Simulation summary

Formula; Symmetry; System; Theory; Remark; Result; experimental value
ZrPd2Ag(110) surface; P4/mmm; 7.3 Å thick film; v2-sregTM; -; computed band gap 0.00 eV; -
LaRhGe(010) surface; C2/m; 8.8 Å thick film; TM; doubtful: it includes the strain energy of another functional's geometry; surface energy σ 1.64 J m-2; -
ZrCoSi; P2_1/m; -; MACE-MPA-0 (machine-learned potential); -; K_0 174 GPa; -
Ca3Al3Si2NbO14; P321; Ga substituting for Al, 1 in 6; HSE06; -; "lattice constant a 8.040 Å; lattice constant c 4.922 Å; average distance from the dopant site to its 4 nearest neighbors 1.843 Å; relative variation of the volume per atom 0.703 %"; -
L12 VPt3; -; Cr_Pt center, 1 out of 24; MACE-MPA-0 (machine-learned potential); -; substitution energy 0.21 eV; -
Sc2HfRu3; P4/mmm; -; r²SCAN; -; "lattice constant a 3.206 Å; lattice constant c 9.611 Å"; -
aluminium phosphide (AlP); P4_2/mnm; -; WC; -; computed band gap 1.67 eV; AlP (F-43m): band gap 2.45 eV (300 K, indirect absorption edge)
MnHfSb2; P-3m1; -; PET-OMat-S (machine-learned potential); -; lowest optical phonon frequency at Γ (imaginary shown as negative) 128.6 cm-1; -
In2AlAs3; P1; Ge_In center (site 1 of 4), 1 out of 12; N12; doubtful: it includes the strain energy of another functional's geometry; substitution energy 0.84 eV; -
BaIr2Sn2; Cmme; Ga substituting for Sn (4-fold site), 1 in 12; r²SCAN; -; substitution energy 0.00 eV; -
AgAl3(100) surface; P4/nmm; 8.6 Å thick film; HSE06; -; DOS within ~0.2 eV of E_F 0.357 states/eV per atom; -
MgZnS2(11-20) surface; P3m1; 7.8 Å thick film; PBEsol+D3; -; electron affinity 3.40 eV; -
Hf4ZrSe10; C2/m; neutral v_Se center (site 1 of 3), 45-atom supercell, referenced to the pure elements; r2SCAN+D3(BJ); doubtful; formation enthalpy 3.59 eV; -
Mg2ScPd3; P4/mmm; -; MS-B86bl; -; DOS within ~0.4 eV of E_F 0.436 states/eV per atom; -
HfZrAsP; P-6m2; -; MGGAC; -; DOS within ~0.4 eV of E_F 0.280 states/eV per atom; -
BaSrCrO4; P21/m; (010) surface, 8.7 Å film; r²SCAN; -; E_vac − E_VBM 3.54 eV; -
silver tetraiodozincate (Ag2ZnI4); Pmn2_1; Li_Zn center, 1 out of 4; MS-PBEl; doubtful: it includes the strain energy of another functional's geometry; substitution energy -0.34 eV; -
TiVO4; P2_1/m; P_O center (site 4 of 4), 1 out of 16; HSE06; doubtful; computed max. energy gap near E_F 2.087 eV; -
Au3In2Sn; -; thin film exposing the (010) face, about 8 Å thick, orientation given in the ordered crystal's axes, with silver in place of the outermost indium; GGA-PBEsol; doubtful; DOS within ~0.2 eV of E_F 0.318 states/eV per atom; -
KLaO2; P6_3/mmc; Sr_K center, 1 out of 8; r²SCAN; doubtful; "net magnetic moment of the simulation cell (spin only) 0.000 Bohr magnetons; maximum site-projected spin moment 0.000 Bohr magnetons"; -
PtNi3(100) surface; I4/mmm; 7.2 Å thick film; GGA-PBEsol; -; magnetic moment 0.62 μ_B/atom; -
LaPdCd; P31m; -; HSE06; -; DOS within ~0.4 eV of E_F 0.593 states/eV per atom; -
Au3Ga2Al; Pmmn; -; r2SCAN+SOC; -; DOS within ~0.4 eV of E_F 0.270 states/eV per atom; -
BaUTe4; C2/m; -; r²SCAN; doubtful; magnetic moment 0.37 μ_B/atom; -
Sc6As2S(110) surface; C2/m; 3.5 Å thick film; HSE06; -; workfunction 2.92 eV; -
WMo2O6(001) surface; P4_2/mnm; 8.1 Å thick film; r²SCAN; -; surface energy σ 1.32 J m-2; -
Cs3Ag3P2; R-3m; -; PBEsol+D3(BJ); -; m_h* (harmonic average over directions) 1.000 m_e; -
CdHg3Te4; P-4m2; Al substituting for Hg (site 2 of 2), 1 in 12; LDA; -; computed ε(lowest unoccupied) − ε(highest occupied) 0.000 eV; -
Sc4IrBi2; C2/c; Pt_Ir center, 1 out of 4; r²SCAN; -; substitution energy -0.46 eV; -
YPt2Pd3; R-3m; -; GGA-PBEsol; without LO-TO splitting; highest optical phonon frequency at Γ 212 cm-1; -
V2W2CN3; Fmm2; neutral Va_V center, 24-atom supercell, referenced to the pure elements; PET-OMat-S (machine-learned potential); -; formation enthalpy 3.50 eV; -
PuBi; Fm-3m; -; HSEsol; not the ground state; computed band gap 0.00 eV; -